Calculated properties

With r2SCAN-L, we obtain for AgCo (R-3m) (ε_biax = +0.8% in the (0001) plane) a density of states within about 0.2 eV of the Fermi energy of 0.661 states/eV per atom, a Fermi-surface average of vF of 4.661 10⁵ m/s, an electron spin polarization in an energy window around EF of -58.14 % and a maximum local spin moment of 1.842 μB.

With hybrid DFT (HSE06), we obtain for Cd6BeS3Te4 (R3m) a computed Eg^dir of 0.968 eV.

Calculations on Ni2TaCd (P4/mmm) with DFT (r2SCAN) yield a density of 11.46 g/cm³, an average nearest-neighbour interatomic distance of 2.622 Å, a lattice parameter a of 3.104 Å, a lattice parameter c of 6.174 Å and a ⟨dNN⟩ (Cd site, 8-fold coordination) of 2.829 Å.

Calculations on CaCuZn2Se4 (I-42m) (-1.2% uniaxial strain along [110]) with vdW-DF-C09 yield a computed band-gap energy of 0.00 eV.

With hybrid DFT (HSE06), we obtain for SnZrPtSe6 (P-31c) a computed band-gap energy of 1.10 eV.

With DFT (PBEsol), we obtain for Rb2CoF4 (I4/mmm) (spins ferromagnetic) a V/N of 16.4 A^3/atom.

Calculations on CoTaBaO6 (P312) (moments aligned in the same direction) with DFT (PBEsol) yield a maximum local spin moment of 1.232 μB.

With SCAN, we obtain for BiBa3O (Pm-3m) (ε_biax = +1% in the (111) plane) a density of states within about 0.2 eV of the Fermi energy of 0.526 states/eV per atom.

With hybrid DFT (HSE06), we obtain for VTaCu6Te8 (P-4m2) a computed band-gap energy of 1.51 eV.

With hybrid DFT (HSE06), we obtain for AuCa2P (R3m) a formation energy from the elements of -0.91 eV atom⁻¹.

With PBEsol+DMFT, we obtain for AlCuCoRu (P4mm) a largest long-lived d-shell local moment in the paramagnetic state of 0.516 μB, a largest instantaneous d-shell moment m_inst of 1.497 μB and a mass enhancement m*/m of 1.600.

With DFT (PBEsol), we obtain for Ti8Si2C3N (Cm) (+4.5% shear strain between [001] and [010]) a density of states within about 0.4 eV of the Fermi energy of 0.470 states/eV per atom, a strain energy per atom of 11.73 meV per atom and a shearing stress of 6.815 GPa.

Calculations on Ga3Ca3Si2SbO14 (P321) (ε_biax = +3% in the (0001) plane) with DD-RSH-CAM yield a computed Eg^dir of 7.326 eV.

With DFT (PBEsol), we obtain for AlGaTa2O8 (Cm) (remark: doubtful: two programs disagree under PBEsol) a computed Eg^dir of 4.500 eV.

With PBEsol+DMFT, we obtain for BaCu3O4 (Cmmm) (+2.25% uniaxial strain along [001], other dimensions held) a largest long-lived d-shell local moment in the paramagnetic state of 0.444 μB, a largest instantaneous d-shell moment m_inst of 0.906 μB and a mass enhancement m*/m of 3.007.

Calculations on RhCoInAl (F-43m) with MACE-MPA-0 (machine-learned potential) yield a minimum optical phonon frequency ω_min at the Γ point (imaginary modes negative) of 177.7 cm-1.

As measured, C2H3N (P21/c) at ambient pressure has a highest zone-centre phonon of 3000 cm⁻¹ (81 K, infrared transmission). Calculations on acetonitrile (P21/c) (P = 1.5 GPa) with HSE06+D3(BJ) (remark: without LO-TO splitting) yield a highest optical phonon frequency at Γ of 3171 cm-1.

Calculations on CoZrGe (Pnma) (ε_biax = -0.5% in the (001) plane) with DFT (PBEsol) yield a V/N of 15.0 A^3/atom.

Calculations on NiLaO6Cl (P312) with DFT (PBEsol) (remark: not the ground state; without LO-TO splitting) yield a highest optical phonon frequency at Γ of 667 cm-1.

With DFT (PBEsol), we obtain for Na2MgSnSSe3 (Cm) an elastic Debye temperature θD of 145.5 K.

With PET-OMAD-S (machine-learned potential), we obtain for PbCaLi2Cl6 (R3) (+3% strain applied along the [0001] axis) a V/N of 23.8 A^3/atom.

With r2SCAN+D3(BJ), we obtain for Se2S (C2) a bulk modulus of 18 GPa.

With SevenNet-0 (machine-learned potential), we obtain for Mn2HfAs2 (I4/mmm) (remark: doubtful: it relaxed to a cell whose proportions differ from the given one's by over 8%) a C11 of 178.3 GPa, a C12 of 229.7 GPa, a C13 of 137.8 GPa, a C33 of 137.2 GPa and a C44 of -65.61 GPa.

Calculations on PbMg3SrN4 (Cm) with DFT (r2SCAN) yield a Voigt–Reuss–Hill shear modulus of 40.32 GPa, a Hill Young's modulus EH of 106.3 GPa, a Hill-averaged Poisson ratio of 0.318, a vL (polycrystal) of 5.321 km s⁻¹ and an isotropic aggregate VS of 2.748 km s⁻¹.

With hybrid DFT (HSE06), we obtain for Sn2ZrSSe5 (P3m1) a computed band-gap energy of 1.28 eV.

With revTPSS, we obtain for ordered Mg0.5Zn0.5SnO3 (R3) a mh* (harmonic average over directions) of 1.808 mₑ.

In experiments on unstrained PbHfO3 (perovskite, Pbam), the band gap is 3.4 eV (optical measurement). With DFT (r2SCAN), we obtain for lead hafnate (Ima2) ([001], [010] shear strain component = +1.5%) a computed Eg^dir of 2.564 eV.

Calculations on KAu2P (I-42d) (+0.75% biaxial strain in the (001) plane) with MACE-MPA-0 (machine-learned potential) (remark: doubtful) yield a V/N of 31.9 A^3/atom.

With hybrid DFT (HSE06), we obtain for W2MoHfO10 (Cm) a net spin moment of 0.13 μ_B/atom.

Calculations on NiCr8 (I4/mmm) with hybrid DFT (HSE06) yield a computed band-gap energy of 0.00 eV.

Calculations on SnAu2Ag5Sb (Imm2) with PET-OMat-S (machine-learned potential) yield a minimum optical phonon frequency ω_min at the Γ point (imaginary modes negative) of 32.00 cm-1.

With GW (G0W0@r2SCAN), we obtain for In2Ge2O5 (P-3m1) a computed Eg^dir of 0.857 eV and a median energy of optical transitions of 4.893 eV.